scandium yttrium aluminum nitride ScYAl2N4 (#160), on the lattice of ScInAl2N4; PBEsol (remark: doubtful: the gap is so narrow that the bands may be crossed or inverted); calculated band gap 0.12 eV
wurtzite boron phosphide, +2% uniaxial strain along [0001]; GW (G0W0@PBE); calculated band gap 1.71 eV; vs observed: unstrained BP (zinc blende, F-43m): band gap = 2.0 eV
IrSi (Pnma), on the lattice of NiSi; r2SCAN; calculated band gap 0.00 eV
NbP (niobium phosphide) (#109), at 3 GPa; r2SCAN; calculated band gap 0.00 eV; vs observed: NbP (I41md) at ambient pressure: band gap = 0 eV (a metal, no gap)
NiCu3 (P-6m2); PBE; calculated band gap 0.00 eV; vs observed: Cu0.75Ni0.25 (alloy, Fm-3m): band gap = 0 eV (metallic, no gap)
Ga2AlN3 (I-4m2); PBEsol; calculated band gap 2.39 eV; vs observed: Ga2AlN3 (alloy, P63mc): band gap = 4.09 eV (film, photoluminescence peak)
TiP2 (titanium diphosphide) (#191); WC; calculated band gap 0.00 eV
BeO (Fm-3m); PBE; calculated band gap 8.30 eV; vs observed: BeO (wurtzite, P63mc): band gap = 10.6 eV
intermetallic Mo3Rh (#187); PBE; calculated band gap 0.00 eV
rock-salt barium selenide; GW (G0W0@PBE); calculated band gap 3.10 eV; vs observed: band gap = 3.6 eV
2H-silicon carbide (#186); PBE; calculated band gap 2.28 eV; vs observed: band gap = 3.2 eV (2H)
cubic aluminium phosphide, +2.4% biaxial strain in the (001) plane; GW (G0W0@PBE); calculated band gap 2.03 eV; vs observed: unstrained AlP (F-43m): band gap = 2.52 eV (0 K, indirect)
intermetallic NiCu2Al (#216); PBEsol; calculated band gap 0.00 eV
GaP (gallium(III) phosphide), +0.5% biaxial strain in the (001) plane; GW (G0W0@PBEsol); calculated band gap 1.96 eV; vs observed: GaP (F-43m): band gap = 2.25 eV (p-type)
AlB2P2Sb (#119); HSE06@PBE; calculated band gap 0.87 eV
ordered Mg0.5Zn0.5O (#166), +1.5% biaxial strain in the (11-20) plane, other dimensions held; PBEsol; calculated band gap 2.31 eV; vs observed: Mg0.5Zn0.5O (alloy): band gap = 4.5 eV (film)